Ba₁₅YZr₄Ti₁₂O₄₈ in Cm by r²SCAN (remark: the magnetic order is undecided) -> maximum on-site magnetic moment 0.40 μB, magnetization 0.01 T, E(lowest non-FM order) − E(FM) -11 meV per magnetic atom
CrNi₂B₄ in Immm by r²SCAN -> maximum on-site magnetic moment 1.76 μB, magnetization 0.00 T, absolute DOS spin polarization at EF 0.00 %, E(lowest non-FM order) − E(FM) -34 meV per magnetic atom
VMoO₂ in Pc by r2SCAN+U -> maximum on-site magnetic moment 2.03 μB, magnetization 0.00 T, E(lowest non-FM order) − E(FM) -341 meV per magnetic atom
Dy₃Co₃Zn in Cmcm by r2SCAN+rVV10 (remark: 4f moments left out) -> maximum on-site magnetic moment 1.35 μB, magnetization 0.00 T, absolute DOS spin polarization at EF 0.00 %, E(lowest non-FM order) − E(FM) -22 meV per magnetic atom
Mn₂TaSe₆ in C2/m by r2SCAN+rVV10 -> maximum on-site magnetic moment 3.50 μB, magnetization 0.40 T, absolute DOS spin polarization at EF 77 %, E(lowest non-FM order) − E(FM) 19 meV per magnetic atom
FeCo₄Ga in P3m1 by r²SCAN -> maximum on-site magnetic moment 3.01 μB, magnetization 1.67 T, absolute DOS spin polarization at EF 58 %, E(lowest non-FM order) − E(FM) 82 meV per magnetic atom
MnW₁₇Se₃₆ in Amm2 by HSE06+D3 (remark: the magnetic order is undecided) -> maximum on-site magnetic moment 3.00 μB, magnetization 0.01 T
UMn₂Ge₂ in I4/mmm by r²SCAN -> maximum on-site magnetic moment 3.54 μB, magnetization 0.00 T, absolute DOS spin polarization at EF 0.00 %, E(lowest non-FM order) − E(FM) -106 meV per magnetic atom; vs lab value: net moment = 1.2 μB/atom (roughly, at a low temperature, by pulsed-field magnetisation, on a single crystal)
CoNb₃S₆ in P6₃22 by r²SCAN -> maximum on-site magnetic moment 2.09 μB, magnetization 0.00 T, absolute DOS spin polarization at EF 0.00 %, E(lowest non-FM order) − E(FM) -10 meV per magnetic atom; vs lab value: ordered moment = 1.96 μB (single crystal, for Co, single-crystal neutron diffraction)
Hf₃Cr₂Ga₆ in Pmmn by r²SCAN -> maximum on-site magnetic moment 2.97 μB, magnetization 0.00 T, absolute DOS spin polarization at EF 0.00 %, E(lowest non-FM order) − E(FM) -241 meV per magnetic atom
Ti5Rh6In in P2/m by r2SCAN+rVV10 -> maximum on-site magnetic moment 0.43 μB, magnetization 0.00 T, absolute DOS spin polarization at EF 0.00 %, E(lowest non-FM order) − E(FM) -5 meV per magnetic atom
In₁₅VSe₁₆S₈ in Cm by r2SCAN+rVV10 (remark: the magnetic order is undecided) -> maximum on-site magnetic moment 1.66 μB, magnetization 0.02 T, E(lowest non-FM order) − E(FM) 0.0 meV per magnetic atom
B2 VRu in Pm-3m by r²SCAN -> maximum on-site magnetic moment 0.93 μB, magnetization 0.35 T, absolute DOS spin polarization at EF 70 %, E(lowest non-FM order) − E(FM) 43 meV per magnetic atom
Tc3Fe9Co in P1 by r²SCAN -> maximum on-site magnetic moment 2.86 μB, magnetization 0.00 T, absolute DOS spin polarization at EF 0.00 %, E(lowest non-FM order) − E(FM) -7 meV per magnetic atom
Ca2CuO2Cl2 in I4/mmm by r²SCAN -> maximum on-site magnetic moment 0.50 μB, magnetization 0.00 T, E(lowest non-FM order) − E(FM) -84 meV per magnetic atom; vs lab value: ordered moment = 0.25 μB (for Cu, neutron diffraction)
YIrO₄ in P2/c by r²SCAN -> maximum on-site magnetic moment 0.72 μB, magnetization 0.00 T, absolute DOS spin polarization at EF 0.00 %, E(lowest non-FM order) − E(FM) -25 meV per magnetic atom
MnFe5Al4 in C2/m by r²SCAN -> maximum on-site magnetic moment 3.45 μB, magnetization 0.00 T, absolute DOS spin polarization at EF 0.00 %
Cd₃₁FeO₁₆Te₁₆ in C2 by r²SCAN (remark: the magnetic order is undecided) -> maximum on-site magnetic moment 3.18 μB, magnetization 0.03 T, E(lowest non-FM order) − E(FM) 0.0 meV per magnetic atom
CaGdZn₄ in Imm2 by r²SCAN -> maximum on-site magnetic moment 7.19 μB, magnetization 0.00 T, absolute DOS spin polarization at EF 0.00 %, E(lowest non-FM order) − E(FM) -9 meV per magnetic atom
MnAu₂ in I4/mmm by r²SCAN (remark: the magnetic order is undecided) -> maximum on-site magnetic moment 4.16 μB, magnetization 0.98 T, absolute DOS spin polarization at EF 15 %, E(lowest non-FM order) − E(FM) 1 meV per magnetic atom; vs lab value: ordered moment = 3 μB (CaC2 type, for Mn), saturation moment per atom = 1.13 μB (tetragonal, in a saturating field, field-induced ferromagnetic state, fields up to 300 kOe, pulsed-field magnetization)
Ni₈Ga in I4/mmm by r²SCAN -> maximum on-site magnetic moment 0.62 μB, magnetization 0.50 T, absolute DOS spin polarization at EF 61 %, E(lowest non-FM order) − E(FM) 30 meV per magnetic atom
ZrVGe in I4/mmm by r2SCAN+rVV10 -> maximum on-site magnetic moment 1.20 μB, magnetization 0.00 T, absolute DOS spin polarization at EF 0.00 %, E(lowest non-FM order) − E(FM) -41 meV per magnetic atom
Ti₂VO₅ in C2/c by r²SCAN -> maximum on-site magnetic moment 1.84 μB, magnetization 0.00 T, E(lowest non-FM order) − E(FM) -3 meV per magnetic atom
Ti₃Cu₃O in Fd-3m by r²SCAN -> maximum on-site magnetic moment 0.26 μB, magnetization 0.19 T, absolute DOS spin polarization at EF 11 %, E(lowest non-FM order) − E(FM) 12 meV per magnetic atom
TaCoIr in P6₃/mmc by r²SCAN -> maximum on-site magnetic moment 0.98 μB, magnetization 0.00 T, absolute DOS spin polarization at EF 0.00 %, E(lowest non-FM order) − E(FM) -4 meV per magnetic atom
NiGaAlO₄ in Imma by r²SCAN -> maximum on-site magnetic moment 1.63 μB, magnetization 0.00 T, E(lowest non-FM order) − E(FM) -11 meV per magnetic atom
V₆GaBi in Pm-3 by r²SCAN -> maximum on-site magnetic moment 1.37 μB, magnetization 0.00 T, absolute DOS spin polarization at EF 0.00 %, E(lowest non-FM order) − E(FM) -29 meV per magnetic atom
MnNi₃Ga in C2/c by r²SCAN -> maximum on-site magnetic moment 3.51 μB, magnetization 0.00 T, absolute DOS spin polarization at EF 0.00 %, E(lowest non-FM order) − E(FM) -7 meV per magnetic atom
PuHgBi₂ in P4/mmm by r²SCAN -> maximum on-site magnetic moment 5.38 μB, magnetization 0.00 T, absolute DOS spin polarization at EF 0.00 %, E(lowest non-FM order) − E(FM) -103 meV per magnetic atom
Mn₃B₂ in P4/mbm by r²SCAN -> maximum on-site magnetic moment 2.08 μB, magnetization 1.48 T, absolute DOS spin polarization at EF 56 %, E(lowest non-FM order) − E(FM) 10 meV per magnetic atom
Ba₂CuO₂Cl₂ in I4/mmm by r2SCAN+rVV10 -> maximum on-site magnetic moment 0.50 μB, magnetization 0.00 T
Nb2Fe3Al in P63/mmc by r²SCAN -> maximum on-site magnetic moment 2.29 μB, magnetization 0.00 T, absolute DOS spin polarization at EF 0.00 %, E(lowest non-FM order) − E(FM) -31 meV per magnetic atom